Simulation summary

1. Sn5Ge4Si3 (Cm), neutral germanium vacancy (next to 2 Ge and 2 Si), supercell of 36 atoms: r2SCAN mean outward displacement of first-shell atoms from the defect site -0.631 angstrom, largest atomic shift in the host crystal 2.426 angstrom
2. CsUCuS3 (Cmcm), Cd substituting for Cu, 25% Cd: r2SCAN density of states within about 0.4 eV of the Fermi energy 0.317 states/eV per atom, degree of spin polarisation around EF 99.97 %, total magnetization of the cell 9 Bohr magnetons, largest atomic spin magnetic moment 2.252 Bohr magnetons
3. BaCu4P2 (barium copper phosphide) (C2/m), selenium incorporated on the phosphorus sublattice, on 1 of 10 sublattice sites: HSE06 (remark: doubtful: it includes the strain energy of another functional's geometry) ΔE_sub -0.72 eV
4. CuPSe (Pnma): rev-vdW-DF2 (remark: doubtful: it includes the strain energy of another functional's geometry) E_form -0.12 eV atom⁻¹
5. enargite Cu3AsS4: optPBE-vdW density of states within about 0.4 eV of the Fermi energy 0.202 states/eV per atom
6. Ga2Al3N5 (gallium aluminum nitride) (I4/mmm): PBEsol calculated max. energy gap near EF 1.950 eV, calculated ε(lowest unoccupied) − ε(highest occupied) 1.950 eV; vs lab value: Ga2Al3N5 (alloy, P63mc): band gap = 5.0 eV (film, 10 K, band-edge photoluminescence peak)
7. Al3InP3As (R3m), neutral indium vacancy, supercell size: 32 atoms, reference: pure elements: MACE-MPA-0 (machine-learned potential) energy of formation 2.71 eV
8. Fe7Co5Ni2 (P4/mmm): HSE06 E_form -0.37 eV atom⁻¹